Computed values

CaY7Cr8Te8O48 in P-1 / r²SCAN+U / formation energy from the elements -2.37 eV atom⁻¹
Y6NbO12 in R-3 / r2SCAN / formation energy from the elements -3.61 eV atom⁻¹
In6Al7 in R-3m / r2SCAN / incompressibility 57 GPa
P4S6 in P21/c / r²SCAN+rVV10 / V/N 23.5 Å3/atom
cubic perovskite PbHfO3 / r2SCAN / V/N 14.1 Å3/atom; vs experimental value: PbHfO3 (Pbam): volume = 13.97 Å³/atom (diffraction)
AlB2-type CrB2, without spin polarization / r2SCAN / V/N 7.4 Å3/atom; vs experimental value: CrB2 (P6/mmm): volume = 7.82 Å³/atom (diffraction)
Ti5Ge4 in Pnma, (031) slab / r2SCAN / electron work function 4.20 eV
Pb3Si in P-4m2 / r²SCAN+rVV10 / formation energy from the elements 0.39 eV atom⁻¹
Pd7Au5 in C2/m / r2SCAN / V/N 16.0 Å3/atom
MnAl2 in P4/mmm / r2SCAN / D_calc 3.95 g cm⁻³ / energy relative to the most stable decomposition products 112 meV per atom / atomization energy per atom 3.63 eV atom⁻¹ / DOS(EF) 0.36 per eV per atom
B2 NiGa in Pm-3m, (110) slab, without spin polarization / PBEsol / electron work function 4.83 eV
NiSnO3 in R3c / r²SCAN+U / total magnetic moment per atom 0.00 μ_B/atom
Sc4CN in P2/m / revTPSS / V/N 16.9 Å3/atom
Nb2S3 in P21/m, (001) slab, slab: large / r2SCAN / meta-GGA (r2SCAN) adsorption energy for *O -0.96 eV
NiRh3Cd2 in R-3m, (10-14) slab, without spin polarization / r2SCAN / surface energy per unit area 1.70 J/m2
NaNbO3 in R3c / HSE06 / computed energy gap 4.32 eV; vs experimental value: NaNbO3 (Pbcm): band gap = 3.4 eV (photoconductivity)
ScRh2Tl in Fm-3m / r2SCAN / D_calc 11.27 g cm⁻³ / energy relative to the most stable decomposition products -42 meV per atom / atomization energy per atom 4.89 eV atom⁻¹ / DOS(EF) 0.18 per eV per atom
Ta2CoB2 in Immm, (112) surface / r2SCAN (remark: on (112), with the saddle 0.70 eV below the gas) / DFT-r2SCAN reaction barrier for H2O dissociation starting from the free molecule and clean surface 0.00 eV
Pb2ZrSe4 in Pbam / r²SCAN+rVV10 / D_calc 6.96 g cm⁻³ / energy relative to the most stable decomposition products 41 meV per atom / atomization energy per atom 4.30 eV atom⁻¹
usovite (Ba2CaMgAl2F14), (310) slab / r2SCAN / E_vac − E_VBM 8.76 eV
In8SbAs7 in F-43m / r²SCAN+rVV10 / incompressibility 58 GPa
P4O3S6 in P21/m, Cr on P's site / the study of a defect in HSE06 (with r²SCAN+rVV10's lattice and size correction) / EC − ED (HSE06) 3.80 eV / HSE06 defect acceptor level above the VBM 2.42 eV / HSE06 depth of the defect's deepest level from the nearer band edge 1.78 eV
TiCu3Al in R-3m / r2SCAN / formation energy from the elements -0.16 eV atom⁻¹
Ni2TiSi in P63/mmc, (0001) slab / r2SCAN / molecular H2S adsorption energy (DFT, r2SCAN) -1.01 eV
ZrB in R-3m / r²SCAN+D4 / D_calc 6.13 g cm⁻³ / energy relative to the most stable decomposition products 51 meV per atom / DOS(EF) 0.30 per eV per atom; vs experimental value: ZrB (NaCl type, Fm-3m): density = 6.7 g/cm³ (X-ray)
Nb3Te4Se2 in C2/m, scheme: MBD-FI, parts: layers / HSE06+MBD-FI (on r²SCAN+rVV10's structures, with its gain from restacking) / exfoliation energy at the HSE06+MBD-FI level 25.43 meV Å⁻²
Ba5Ga4Se10 in Fmm2 / the study of doping limits (r²SCAN, against HSE06's band edges) / depth of the n-type pinning level below the bottom of the conduction band 0.99 eV
BaAs3 in C2/m / HSE06 / V/N 28.0 Å3/atom
YIr3Ga2 in P6/mmm, (21-31) slab / r2SCAN / surface energy per unit area 1.69 J/m2
NiSi3P4 in I-42m / r2SCAN / V/N 17.3 Å3/atom; vs experimental value: volume = 17.22 Å³/atom (diffraction)
TlGe3SbTe5 in R3m / r²SCAN+rVV10 / formation energy from the elements -0.11 eV atom⁻¹
Ti2PdN in P63/mmc, (10-10) surface / r2SCAN / electron work function 4.06 eV